According to vdW-DF-cx, MoSSe (P6̄m2) (remark: doubtful: it includes the strain energy of another functional's geometry) has a formation energy from the elements of -0.86 eV atom⁻¹.
At the PET-MAD-S 1.6+D3(BJ) (machine-learned potential) level, orthorhombic iron disulfide (+1.6% strain along [001], no Poisson relaxation) shows a strain energy Es of 3.264 meV/atom and an axial stress under uniaxial loading (tensile positive) of 4.842 GPa.
According to MEAM (force field), NiMn intermetallic (P4/mmm) (-0.75% strain applied along the [001] axis) has a strain energy Es of 0.230 meV/atom and an axial stress under uniaxial loading (tensile positive) of -0.835 GPa.
According to DFT (PBE), CdZnSeTe (Pm) has an atomic volume of 29.6 A^3/atom.
According to SevenNet-l3i5 (machine-learned potential), NiAgCu₂ intermetallic (R3m) has a lowest zone-centre optic mode frequency (negative when imaginary) of 53.33 cm-1.
According to MACE-MPA-0 (machine-learned potential), BaSr2Ta3O9 (P4/mmm) has a lowest zone-centre optic mode frequency (negative when imaginary) of 55.04 cm-1.
At the DFT (PBEsol) level, KCrAs2O7 (C2) (-3% biaxial strain in the (001) plane) shows a magnetic moment per atom of 0.27 μB/atom.
At the SevenNet-0 (machine-learned potential) level, HfTaC (hafnium tantalum carbide) (R3m) shows an elastic constant C44 of 35.51 GPa, a Poisson's ratio (Voigt–Reuss–Hill average) of 0.371, a longitudinal sound velocity vl (polycrystalline) of 4.577 km s⁻¹, a vt (polycrystal) of 2.074 km s⁻¹ and a Debye temperature from elastic wave velocities of 281.5 K.
At the DFT (PBE) level, ordered Sc₀.₅Ga₀.₅N (R3̄m) (+1% (0001) biaxial strain, out-of-plane dimension fixed) shows a strain energy Es of 3.213 meV/atom and a direction-averaged in-plane stress σip (positive for tension) of 4.969 GPa.
According to DFT (PBEsol), ordered YIn₀.₅Ga₀.₅O₃ (R3) (+3% [11̄00]/[0001] shear strain) has a theoretical energy band gap of 2.78 eV.
According to DFT (PBE), CaF2-type nickel disilicide has an atomic volume of 13.5 A^3/atom. Measurements on NiSi2 (Fm-3m) find a volume of 13.17 Å³/atom (diffraction).
According to SevenNet-0 (machine-learned potential), Mn₂AuZn intermetallic (P4/mmm) (+2.25% strain applied along the [110] axis) (remark: not the ground state) has a strain energy Es of 2.047 meV/atom and an axial stress under uniaxial loading (tensile positive) of 1.899 GPa.